First-principles data

AlNbCO (P3m1) by MACE-MPA-0 (machine-learned potential) => bulk modulus 158 GPa
InGaAlP3 (P3m1, trigonal) by PET-OMat-S (machine-learned potential) => bulk modulus 71 GPa
WTaCuAl5 (P4/mmm) by MACE-MPA-0 (machine-learned potential) => bulk modulus 168 GPa
GaAl2PAs2 (I-4m2, tetragonal) by PBEsol => bulk modulus 76 GPa
RuIr (P4/mmm, tetragonal) by PET-OMAD-S (machine-learned potential) => bulk modulus 345 GPa
alpha-BeSO4 by PBEsol => bulk modulus 32 GPa
ZrTi2TaN4 (P4mm, tetragonal) by PBEsol => bulk modulus 296 GPa
wurtzite ZnO (P63mc), at 4 GPa by PET-OMAD-S (machine-learned potential) => bulk modulus 160 GPa; vs measured: ZnO (P63mc) at ambient pressure: bulk modulus = 141.4 GPa
HfTi2C3 (P-3m1, trigonal) by PBEsol => bulk modulus 257 GPa
zinc-blende BP (F-43m) by PBEsol => bulk modulus 169 GPa; vs measured: bulk modulus = 172 GPa
ScInN2 (P3m1) by PET-MAD-S 1.6 (machine-learned potential) => bulk modulus 132 GPa
In2PAs (I-42d, tetragonal) by GFN1-xTB (tight binding) => bulk modulus 60 GPa
ZrVC2 (P4/mmm, tetragonal) by PBEsol => bulk modulus 259 GPa
K4ZnAsP (R3m, rhombohedral) by PBEsol => bulk modulus 17 GPa
Ga2AlNP2 (Imm2, orthorhombic) by PBEsol => bulk modulus 107 GPa
AlScIn2N4 (R3m) by PBEsol => bulk modulus 204 GPa
TaW2N3 (P-62m) by r²SCAN => bulk modulus 386 GPa
ScAlN2 (R3m, rhombohedral), uniaxial [1-100] strain of -0.5% by PBEsol => bulk modulus 168 GPa
PbSnSSe (R3m, rhombohedral) by PET-OMAD-S (machine-learned potential) => bulk modulus 53 GPa
InAl3Sb4 (P-43m, cubic) by PET-OMAD-S (machine-learned potential) => bulk modulus 49 GPa
MgZnTe2 (P-4m2, tetragonal), -3% equibiaxial strain in (001) by PBEsol => bulk modulus 48 GPa
geikielite (MgTiO3) by PET-OMAD-S (machine-learned potential) => bulk modulus 168 GPa; vs measured: bulk modulus = 161 GPa (single crystal, high-pressure single-crystal X-ray diffraction)
zinc-blende ZnSe by PBEsol => bulk modulus 66 GPa; vs measured: bulk modulus = 59 GPa (polycrystal, 298 K)
zinc-blende InP, at a pressure of 2 GPa by PBEsol => bulk modulus 76 GPa; vs measured: InP (cubic, F-43m) at ambient pressure: bulk modulus = 71 GPa